Compound	Symmetry	System	Method	Remark	Result	measured
Y3Al2	P4/mbm	neutral Al_Y defect (6-fold site), supercell of 30 atoms, under yttrium-rich conditions	hybrid DFT (HSE06)	doubtful: it includes the strain energy of another functional's geometry	defect formation energy 2.58 eV	-
In2AlN2As	Imm2	(100) face, d_slab = 7.3 Å	DFT (r2SCAN)	-	mean distance to the nearest neighbour 2.025 Å; distance between the film's outermost nuclei 6.929 Å; shortest distance between two atoms 1.779 Å	-
PtAu3	-	slab cut parallel to the (11-20) plane, slab thickness ca. 7 Å, Miller indices {110} in the underlying cubic lattice, Pd substitution at the outermost Au positions	hybrid DFT (HSE06)	-	work function 4.82 eV	-
InSbTe3	P2/m	2D sheet, 2-layer	DFT (LDA)	doubtful	work function 5.35 eV	-
WRu12	Im-3	(001) face, d_slab = 10.7 Å	DFT (PBEsol)	-	work function 4.92 eV	-
NaLiTeF6	P312	-	DFT (PBEsol)	-	density 3.716 g/cm³; lattice constant c 4.507 Å; mean distance from Li to its 6 nearest neighbours 2.162 Å; mean distance from Na to its 6 nearest neighbours 2.273 Å	-
Ca2Pt4Zn3Ga	P-4m2	-	AM05	-	density of states within about 0.4 eV of the Fermi level 0.319 states/eV per atom	-
Ti4RuFe3	P4/mmm	(110) face, d_slab = 10.4 Å	DFT (r2SCAN)	-	density of states within about 0.2 eV of the Fermi level 0.660 states/eV per atom	-
Pb3Zn2S5	C2/m	(010) face, d_slab = 6.1 Å	rev-vdW-DF2	-	calculated band gap 0.81 eV	-
Nb2Mo8CuPtAl4	Cm	-	DFT (PBEsol)	-	energy of formation -0.16 eV per atom	-
InGaSTe	P-6m2	P_Te defect, 1/8 substitution	HSE06+D3(BJ)	-	substitution energy 1.02 eV	-
β-indium monoselenide	-	Nb_Se defect, 1/16 substitution	BEEF-vdW	-	net spin moment of the cell 0.997 μB; largest spin moment on one atom 0.671 μB	-
Pb5S2SeTe2	C2/m	-	hybrid DFT (HSE06)	-	calculated widest gap near the Fermi level 0.928 eV; calculated gap between filled and empty levels 0.928 eV	-
hexagonal tungsten disilicide	P6_222	-	PET-OMAD-S (machine-learned potential)	-	elastic constant C44 126.7 GPa; Poisson's ratio (Hill average) 0.239; longitudinal speed of sound in a polycrystal 6.306 km/s; transverse speed of sound in a polycrystal 3.693 km/s; elastic Debye temperature 514.2 K	WSi2 (I4/mmm): Poisson's ratio 0.15 (single crystal, ultrasonic pulse echo at room temperature), Debye temperature 715 K
Bi2Sb2TeSe5	-	sheet	DFT (r2SCAN)	-	mean distance to the nearest neighbour 2.876 Å; height between the outermost atoms 7.203 Å; lattice constant a 4.138 Å; lattice constant b 7.165 Å; mean distance from Te to its 3 nearest neighbours 3.122 Å; mean distance from Se to its 3 nearest neighbours 2.879 Å	-
Ga5N2P3	Cm	neutral Vac_Ga defect (site 4 of 5), supercell size: 30 atoms	DFT (r2SCAN)	-	mean outward shift of the defect site's first shell of neighbours 0.334 Å; largest shift of a host atom 0.604 Å	-
WMoO4	C2/m	-	DFT (r2SCAN)	-	density of states within about 0.4 eV of the Fermi level 0.202 states/eV per atom	-
Pd7InSb2	I4/mmm	(100) face, d_slab = 6.0 Å	optB88-vdW	-	density of states within about 0.2 eV of the Fermi level 0.423 states/eV per atom	-
Sc2FeCo3	R-3m	-	hybrid DFT (HSE06)	-	density of states within about 0.4 eV of the Fermi level 0.408 states/eV per atom; spin polarisation near the Fermi level -33.37 %; largest spin moment on one atom 2.915 μB	-
LaAg2Al3	P6/mmm	neutral Vac_Ag defect, 36-atom simulation cell, with respect to the elemental phases	hybrid DFT (HSE06)	doubtful: it includes the strain energy of another functional's geometry	defect formation energy 0.72 eV	-
Ag2HgGeS2Te2	Fmm2	(110) face, d_slab = 12.0 Å	DFT (PBEsol)	-	ionization potential 5.37 eV	-
BeAg2GeSe4	I-4	Bi_Se defect, 1/16 substitution	DFT (PBEsol)	doubtful	net spin moment of the cell 0.119 μB; largest spin moment on one atom 0.022 μB	-
PdCu7	Fm-3m	-	DFT (r2SCAN)	-	lattice constant a 7.258 Å	-
Ba6Ni5O15	R32	Y_Ba defect (8-fold site), 1/6 substitution	LDA+U	-	net spin moment of the cell 5 μB; largest spin moment on one atom 1.772 μB	-
La3Ru2Cu4	C2/m	(001) surface, 8.0 Å film	optB88-vdW	-	density of states within about 0.2 eV of the Fermi level 0.510 states/eV per atom	-
La3Au2As4	-	(010) film, about 8 Å thick (on the ordered crystal's own axes), with Bi for the outermost As	hybrid DFT (HSE06)	-	work function 4.31 eV	-
Sb2AsS2	C2/m	-	GW (G0W0 from r2SCAN)	-	calculated widest gap near the Fermi level 0.667 eV; calculated gap between filled and empty levels 0.667 eV	-
Sn2Se3 (tin sesquiselenide)	R-3m	-	DFT (LDA)	-	density of states within about 0.4 eV of the Fermi level 0.444 states/eV per atom	-
NbSe2 (niobium diselenide)	P6_3/mmc	Re_Nb defect (site 1 of 2), 1/12 substitution	optB88-vdW	doubtful: a reported test of magnetic order or of stability may not show what is said of it	density of states within about 0.4 eV of the Fermi level 0.591 states/eV per atom	-
MgLa2Ga2	P4/mbm	Zn substituting for Ga, 1 in 12	DFT (r2SCAN)	-	lattice constant a 7.638 Å; lattice constant c 4.635 Å; mean distance from the doped site to its nearest neighbour 2.690 Å; change in volume per atom -0.052 %	-
ZrTiO4 (zirconium titanate)	P-42_1m	(100) face, d_slab = 11.8 Å	hybrid DFT (HSE06)	-	ionization potential 8.49 eV	-
BaAgBiS3	P2_1/m	(001) face, d_slab = 8.8 Å	optB88-vdW	doubtful: it includes the strain energy of another functional's geometry	surface energy 0.51 J/m²	-